Calculated properties

According to r2SCAN, InGa5B2Sb8 [R3m] (remark: without LO-TO splitting) has a highest optical phonon frequency at Γ of 548 cm⁻¹.
Measurements on unstrained Ge (4-layer polytype, P63/mmc) find a highest zone-centre phonon of 299 cm⁻¹ (powder, Raman). At the optB88-vdW level, hexagonal-diamond Ge ((11-20)-plane biaxial strain: -1.2%) (remark: without LO-TO splitting) shows a highest optical phonon frequency at Γ of 277 cm⁻¹.